Simulation summary

We ran GGA-PBE on the (100) surface of Al2GaAs3 (I-4m2) (8.0 Å film) and found that its electron affinity χ is 4.09 eV.
When a neutral Pb-site vacancy in tetragonal MgPbO$_2$ (P4mm) (32-atom simulation cell, with respect to the elemental phases) is calculated with LDA (remark: doubtful: it includes the strain energy of another functional's geometry), the formation enthalpy is 3.14 eV.
We ran GGA-PBE on Zn2GaAl2InO8 (C2/m) (remark: doubtful) and found that its harmonic average of the effective mass of holes over crystal directions is 2.183 m₀.
We ran rev-vdW-DF2 on an isolated sheet of hexagonal WS$_2$ (tungsten(IV) sulfide) (P6$_3$/mmc) (3L) and found that its harmonic average of the effective mass of holes over crystal directions is 0.683 m₀.
We ran GGA-PBE on HfGe2Si3N8 (Pm) (remark: doubtful: it includes the strain energy of another functional's geometry) and found that its mixing energy relative to Ge$_3$Si$_3$N$_8$ and Hf$_3$Si$_3$N$_8$ in the Pm structure is 44.11 meV per atom.
Measurements on GaS (P63/mmc) find a volume of 21.57 Å³/atom (diffraction). When rhombohedral GaS (gallium monosulfide) (R-3m) is calculated with SevenNet-l3i5+D3(BJ) (machine-learned potential), the mean atomic volume is 21.5 Å3/atom.
We ran GGA-PBEsol on an orthorhombic Ag$_2$CuSn(100) slab (Pmn2$_1$) (film thickness 9.2 Å) and found that its specific surface energy is 0.81 J/m2.
When monoclinic BiSc$_2$SbSe$_2$Te$_4$ (Pm) is calculated with GGA-PBEsol (remark: doubtful: it includes the strain energy of another functional's geometry), the formation energy is -0.72 eV atom⁻¹.
When Ca3GeO (Pm-3m) is measured, the volume is 21.14 Å³/atom (diffraction). When orthorhombic Ca$_3$GeO (Imma) is calculated with GGA-PBEsol, the mean atomic volume is 20.4 Å3/atom.
When Cl substituting for O (next to 1 Al and 1 Ta) in tetragonal Pb$_2$AlTaO$_6$ (P4/mmm) (substitution level 1/18) is calculated with GGA-PBE, the calculated max. energy gap near E$_F$ is 2.162 eV and the calculated gap between the highest occupied and lowest unoccupied levels is 0.000 eV.
We ran GGA-PBE on trigonal Ge$_2$Sn (P-3m1) and found that its length of lattice vector a is 4.266 angstrom and its unit-cell parameter c is 10.68 angstrom.
We ran r²SCAN on a neutral Hf-site vacancy in a sheet of ordered Hf$_{0.5}$Zr$_{0.5}$Se$_2$ (24-atom simulation cell, with respect to the elemental phases) and found that its formation enthalpy is 7.55 eV.
We ran PET-OMat-S (machine-learned potential) on CdSnPAs (R3m) and found that its single-crystal elastic constant C44 is 17.10 GPa, its Poisson's ratio from the Hill-averaged bulk and shear moduli is 0.365, its polycrystalline longitudinal sound velocity is 3.616 km s⁻¹, its aggregate shear-wave velocity V$_S$ is 1.669 km s⁻¹ and its Debye characteristic temperature from elastic data is 183.7 K.
When Sb substituting for Sn (next to 4 Ge) in trigonal Sn$_2$SiGe$_3$ (P3m1) (substitution level 1/8) is calculated with LDA, the energy of substitution is 0.54 eV.
We ran r²SCAN on a chalcopyrite copper indium ditelluride(110) slab (film thickness 8.9 Å) and found that its ionization potential (IP) is 4.87 eV.
We ran GGA-PBEsol on monoclinic NiCuSe$_2$S$_2$ (P2/m) and found that its lowest ω$_{opt}$(Γ) (< 0 if imaginary) is 71.18 cm⁻¹.
When the (10-10) surface of MgZnO2 (R-3m) (4.4 Å film) is calculated with LDA, the specific surface energy is 2.62 J/m2.
When rhombohedral Fe$_3$C (triiron carbide) (R-3c) is calculated with r²SCAN, the DOS within ~0.4 eV of E$_F$ is 0.576 states/eV per atom, the spin polarization P close to the Fermi level is -51.75 % and the maximum local spin moment is 2.201 μ_B.
We ran HSE06@PBE on the (11-20) surface of wurtzite MgTe (P63mc) (20.5 Å film) and found that its electron affinity χ is 2.97 eV.
We ran GGA-PBEsol on a hexagonal YSc(11-20) slab (P-6m2) (film thickness 5.2 Å) and found that its specific surface energy is 1.18 J/m2.
We ran SevenNet-l3i5 (machine-learned potential) on an orthorhombic CoNiCuAl$_3$(010) slab (Amm2) (film thickness 8.2 Å) and found that its specific surface energy is 1.29 J/m2.
Measurements on bulk Lu2O3 (Ia-3) find a band gap of 5.5 eV (optical edge). When an A-type lutetium sesquioxide(10-11) slab (P-3m1) (film thickness 8.1 Å) is calculated with vdW-DF-C09, the calculated E$_{gap}$ is 3.53 eV.
When the (11-20) surface of AuAlSn2 (P-3m1) (4.5 Å film) is calculated with GGA-PBEsol, the ⟨d$_{NN}$⟩ is 2.660 angstrom, the film thickness measured between the outermost atomic centers is 2.406 angstrom and the min. internuclear distance is 2.594 angstrom.
When Al substituting for Si in Mg2SnSiO6 (R3) (1 in 7) is calculated with r²SCAN, the net spin magnetisation per cell is 1 μ_B and the maximum local spin moment is 0.051 μ_B.